PtGaSn (101) surface (P4/nmm); r2SCAN meta-GGA; ΔE_ads of undissociated H₂O at the r²SCAN level -0.47 eV
Hf₃GeO₈ (I-42m); r2SCAN meta-GGA; single-particle level of the hole polaron measured from the VBM 1.52 eV; self-trapping energy EST of a hole 0.486 eV
PrNiSi2 (Cmcm), (131) surface, no spin; DFT (PBEsol); E_vac − EF 3.9 eV
MnTeO₃ (Pnma), gap: HSE06, wavelength: 589, thickness: 500; r2SCAN+U with independent particles and HSE06's gap, at 589 nm; index of refraction at λ = 589 nm (if hν is below the direct bandgap) 2.21; birefringence at 589 nm (if below the direct band gap) 0.132
defect chalcopyrite CdIn2Se4 (I-4), (110) surface; r2SCAN+rVV10 (remark: may be polar); surface formation energy 0.7 J/m2
V2O2(OH)3 (Cm); r2SCAN+D4; E_exf per unit area 72.8 meV/Å²
ScO (Pmmn), (010) surface; DFT (PBEsol); surface formation energy 1.1 J/m2
CaNd₅In₃ (P-62m); r2SCAN meta-GGA (remark: 4f moments left out); net magnetic moment μ 0.2 Bohr magnetons per atom
Au2Ga2Te3Se (C2), (110) surface; r2SCAN+rVV10; surface formation energy 0.3 J/m2
ordered Cd₀.₂₅Zn₀.₇₅S (P-43m), interstitial nickel atom; the study of a defect (r2SCAN, against HSE06's band edges); defect formation energy at mid-gap under the most favorable growth conditions 1.67 eV; formation energy of the interstitial with the Fermi level at midgap, referenced to the pure element 1.67 eV
In₂₄RhAs₇Se₂₄ (Cm); r2SCAN+rVV10; shear elastic modulus 15 GPa; elastic modulus (E) 39 GPa
Ti₃Cu₃O (Fd-3m); r2SCAN meta-GGA; calculated VBM–CBM gap 0.0 eV
NbTe2 (P63/mmc); r2SCAN+rVV10; V/N 28 Å3/atom [experiment: NbTe2 (C2/m): volume 26.20 Å³/atom (diffraction)]
VSi₂₈C₃ (I-43m); B3LYP; ΔEf 0.2 eV per atom
Tl₂Ag₂GeTe₄ (210) surface (Fmm2); r2SCAN meta-GGA; surface formation energy 0.2 J/m2
Pd₇₂PtSi₂₃ (P1); r2SCAN meta-GGA; V/N 15 Å3/atom